monoclinic MgGaSiN3 [Cc, monoclinic] by HSE06+BSE => median energy of optical excitations 8.215 eV
In2Ga5P7 [R3m] by MACE-MPA-0 (machine-learned potential) => V/N 22.5 Å³ per atom
KAuTeSe2 [C2/c] by PET-OMat-S+D3(BJ) (machine-learned potential) => bulk modulus 25 GPa
NaPb4Ta3O12 [Im-3m] by GGA-PBEsol => ΔHf -2.07 eV atom⁻¹
Te3Se4 [C2/m] by vdW-DF3-opt2 => ΔHf 0.08 eV atom⁻¹
C5H4N2O2 [P21/m], -2% uniaxial strain along [010] by rVV10 => V/N 9.4 Å³ per atom [experiment: unstrained C5H4N2O2 (P21/m): volume = 10.17 Å³/atom (293 K, diffraction)]
CdSn5O6, 2D sheet, under an in-plane biaxial strain of +0.8% by r2SCAN+rVV10 (remark: doubtful) => electron affinity (EA) 3.23 eV
rhombohedral Ba4HfSn2RuO12 [R-3m, rhombohedral] by BEEF-vdW => magnetic moment per atom 0.10 μB/atom
orthorhombic LuCl3 [Pmmn, orthorhombic] by HSE06+D3 => crystal density 4.107 g/cm^3, avg. NN distance rNN 2.612 Å, unit cell dimension a 3.517 Å, b 6.976 Å, c lattice constant 9.271 Å, mean distance between the lutetium site and the 6 closest atoms 2.614 Å [experiment: LuCl3 (monoclinic, C2/m): density = 3.98 g/cm³ (298 K, X-ray density)]
orthorhombic MgNb2O5 [Cmcm, orthorhombic] by GGA-PBEsol => ΔHf -2.61 eV atom⁻¹
monoclinic Sr2Pd2Ag [C2/c, monoclinic] by GGA-PBEsol => V/N 23.5 Å³ per atom
Sc2S3 [Fddd] by r²SCAN (remark: doubtful) => CBM effective mass 0.48 mₑ